Calculated properties

compound, symmetry, case, functional, remark, result, experimental value
Zn2SSe, "P-4m2, no. 115", -2.4% biaxial strain in the (001) plane, HSE06@PBE, -, theoretical smallest direct gap 2.739 eV, -
AgCrSSe, "R3m, no. 160", on the lattice of NaCrSSe, DFT (PBE), -, magnetic moment 0.75 μB/atom, -
TaNb3As2P2, "Cm, no. 8", -, DFT (PBEsol), -, lattice constant a 11.93 Å; lattice constant b 3.364 Å; lattice constant c 6.783 Å; density 8.538 g/cm³; mean distance to the nearest neighbour 2.536 Å; β of the conventional cell 106.4 °, -
TaCrCo2B2, P-62m, -, DFT (PBE), -, volume 10.1 Å³/atom, -
kochkarite (PbBi4Te7), -, -0.75% biaxial strain in the (0001) plane, GFN1-xTB (tight binding), -, volume 30.2 Å³/atom, -
Sc3GaN4, "P-6m2, no. 187", -, PET-MAD-S 1.6 (machine-learned potential), -, formation energy -1.64 eV/atom, -
InGaS3, "C2/m, no. 12", -, DFT (PBEsol), doubtful: the gap is so narrow that the bands may be inverted, electron effective mass 0.09 m_e, -
YTaFe4, "P-6m2, no. 187", spins ferromagnetic, DFT (r2SCAN), -, density of states within about 0.4 eV of the Fermi level 0.598 states/eV per atom; spin polarisation near the Fermi level -2.94 %; largest spin moment on one atom 2.520 μB, -
Ag5In4Sn, "Cm, no. 8", -, PET-OMat-S (machine-learned potential), doubtful: it relaxed to a cell whose proportions differ from the given one's by over 8%, lowest optical phonon at the zone centre (negative if imaginary) 26.74 cm⁻¹, -
rock-salt CsBr, Fm-3m, -, MACE-MPA-0 (machine-learned potential), -, volume 49.4 Å³/atom, -
ThFe2, Fd-3m, on the lattice of ThOs2, PET-OMat-S (machine-learned potential), -, bulk modulus 151 GPa, -
MgZnO2, "Pmn2_1, no. 31", -, MACE-MPA-0 (machine-learned potential), without LO-TO splitting, highest zone-center phonon 519 cm-1, -
Ti3V3Al2C4, P-3m1, -, PET-MAD-S 1.6 (machine-learned potential), -, bulk modulus 156 GPa, -
Hf3Zr3Si2O16, C2, -, MACE-MPA-0+D3(BJ) (machine-learned potential), -, formation energy -3.50 eV/atom, -
lithium gallium disulfide (LiGaS2), "P-3m1, no. 164", -, hybrid DFT (HSE06), -, theoretical band gap 2.30 eV, "LiGaS2 (orthorhombic Pna21): band gap = 4.15 eV (single crystal, optical absorption)"
ScCuSTe, "Pmm2, no. 25", -, PET-OMAD-S (machine-learned potential), -, formation energy -0.98 eV/atom, -
NiZnSn2, P-3m1, -1.5% biaxial strain in the (11-20) plane, PET-OMat-S (machine-learned potential), -, "energy relative to the unstrained cell 3.639 meV/atom; mean in-plane stress, positive in tension -2.022 GPa", -
rock salt calcium monosulfide, "Fm-3m, no. 225", -, PET-MAD-S 1.6 (machine-learned potential), -, volume 23.2 Å³/atom, volume = 23.03 Å³/atom (diffraction)
HfSnO4, "Cmmm, no. 65", -0.8% biaxial strain in the (100) plane, DFT (PBE), -, longest distance from Sn to its first shell of neighbours 2.102 Å; strain normal to the (100) plane 0.338 %, -
ZrVN2, "P-3m1, no. 164", -, SevenNet-l3i5 (machine-learned potential), -, lowest optical phonon at the zone centre (negative if imaginary) 132.8 cm⁻¹, -
RuNi, R-3m, -, DFT (PBEsol), -, volume 12.0 Å³/atom, -
Zr3Tl, "Pm-3n, no. 223", -, SevenNet-0 (machine-learned potential), -, volume 23.0 Å³/atom, -
Ba2HfSi2O8, P4bm, -, DFT (LDA), -, electron effective mass 0.49 m_e, -
alpha-MoB2, P6/mmm, -1% biaxial strain in the (0001) plane, PET-OMAD-S (machine-learned potential), -, "energy relative to the unstrained cell 2.439 meV/atom; mean in-plane stress, positive in tension -4.364 GPa", -
NbW3Se8, "P-6m2, no. 187", +1% biaxial strain in the (0001) plane, LAK, -, density of states within about 0.4 eV of the Fermi level 0.217 states/eV per atom, -
KLaHf2O6, "Pmm2, no. 25", -, SevenNet-l3i5 (machine-learned potential), without LO-TO splitting, highest zone-center phonon 740 cm-1, -
Rh2NiCu, "Cm, no. 8", "+1.5% uniaxial strain along [100], other dimensions held", optB88-vdW, -, theoretical band gap 0.00 eV, -
TmYAg2, "Fm-3m, no. 225", +1.5% biaxial strain in the (111) plane, DFT (PBE), -, volume 24.7 Å³/atom, -
WMoIr2O8, Pmmm, -, MACE-MPA-0 (machine-learned potential), doubtful: it relaxed to a cell whose proportions differ from the given one's by over 8%, shear modulus (Hill average) 77.31 GPa; Young's modulus (Hill average) 208.1 GPa, -
Cs2ZrBrI5, "I4mm, no. 107", -, DFT (LDA), doubtful, electron effective mass 0.82 m_e, -
TaNbRu2, "P4mm, no. 99", +3% biaxial strain in the (110) plane, DFT (r2SCAN), -, strain normal to the (110) plane -3.277 %, -
Sr2WO4, "I4/mmm, no. 139", -, DFT (PBEsol), -, density of states within about 0.2 eV of the Fermi level 0.326 states/eV per atom, -